Calculated properties

GGA-PBE predicts that WRuO4 [Cmmm, #65] has a density of states N(E) averaged over approximately EF ± 0.2 eV of 0.481 states/eV per atom, a VRH shear modulus G of 105.7 GPa and a Hill-averaged Young's modulus of 278.8 GPa.
rVV10 predicts that the point defect Vac_Mo^0 in 2H-molybdenum(IV) telluride (24-atom cell, Te-rich) has a formation energy E_f of 2.16 eV.
HSE06@PBE predicts that the (001) m-hafnium(IV) oxide surface (7.8 Å film) has a calculated bandgap of 6.10 eV. In the lab, bulk HfO2 (P21/c) shows a band gap of 5.9 eV.
SevenNet-l3i5 (machine-learned potential) predicts that the (001) Ruddlesden-Popper barium orthoplumbate surface (19.9 Å film) has an E_surf of 0.50 J m-2.
PW91 predicts that the (11-20) AlInCO surface [P3m1, #156] (8.7 Å film) has a conduction band minimum below the vacuum level of 4.69 eV.
optB88-vdW predicts that the point defect Vac_N^0 in a sheet of aluminium nitride (32-atom cell) has a conduction band minimum below the vacuum level of 2.80 eV.
LAK gives the (010) surface of SnSi2Ge3 [Imm2] (18.2 Å film, hydrogen-capped) a calculated min. direct gap of 0.984 eV.
HSE06@PBE predicts that the (010) InGaAl2P4 surface [Cm, #8] (7.9 Å film) has a calculated min. direct gap of 2.395 eV.
GGA-PBE predicts that HfTiGe2Si2 [F222, #22] has a mean atomic volume of 16.3 Å³ per atom.
r2SCAN+D3(BJ) gives the (110) aluminium antimonide surface (8.8 Å film) an E_surf of 0.77 J m-2.
GFN1-xTB (tight binding) predicts that Cu6Br2FI3 [P31m, #157] has a mean atomic volume of 25.4 Å³ per atom.
GGA-PBE gives InGa2AlP4 [Pm, #6] a mean interatomic distance between gallium and its 4 nearest neighbouring atoms of 2.412 angstrom and a mean interatomic distance between indium and its 4 nearest neighbouring atoms of 2.522 angstrom.
GGA-PBEsol predicts that the (100) Si3C surface [Pmn21, #31] (10.0 Å film) has an IP of 4.86 eV.
HSE predicts that a sheet of Hf4S3TeSe4 has a conduction band minimum below the vacuum level of 4.80 eV.
AM05 predicts that Li2TaSbO6 [R3] has a calculated maximum bandgap in the neighbourhood of the Fermi energy of 3.107 eV and a calculated energy gap between occupied and unoccupied states of 3.107 eV.
GGA-PBEsol predicts that the (10-10) PtCrSb2 surface [P-3m1, #164] (14.3 Å film) has an E_vac − EF of 4.73 eV.
GGA-PBEsol gives the (110) β-gallium mononitride surface (6.4 Å film) an E_surf of 1.92 J m-2.
PBE+D3 gives ordered AlP0.8As0.2 [R3m, #160] a calculated maximum bandgap in the neighbourhood of the Fermi energy of 1.386 eV and a calculated energy gap between occupied and unoccupied states of 1.386 eV.
GGA-PBEsol gives GaAlAsP [I212121, #24] a maximum zone-centre vibrational frequency of the computational cell of 428.6 1/cm and an excess enthalpy over a mechanical mixture of P-4m2 GaAlP2 and P-4m2 GaAlAs2 of 3.269 meV atom⁻¹.
GGA-PBE gives a sheet of SrFI a conduction band minimum below the vacuum level of 2.24 eV.
LDA gives TiTaNbC3 [P3m1, #156] a unit-cell parameter a of 3.096 angstrom, a unit cell dimension c of 7.551 angstrom, a density ρ of 9.478 g/cm^3, a nearest-neighbor distance averaged over all atoms of 2.176 angstrom and a shortest interatomic distance of 2.154 angstrom.
SevenNet-0+D3(BJ) (machine-learned potential) predicts that Tl3Al2GaSe5Te [Cm, #8] has a formation energy from the elements of -0.42 eV/atom.
MACE-MPA-0 (machine-learned potential) gives the (11-20) ordered MgS0.5Se0.5 surface [R-3m, #166] (3.8 Å film) an E_surf of 0.49 J m-2.
LDA gives the (010) surface of Ni2GeSi [Pmc21] (16.8 Å film) a nearest-neighbor distance averaged over all atoms of 2.264 angstrom, a film thickness t from the outermost nuclear positions of 15.28 angstrom and a shortest interatomic distance of 2.195 angstrom.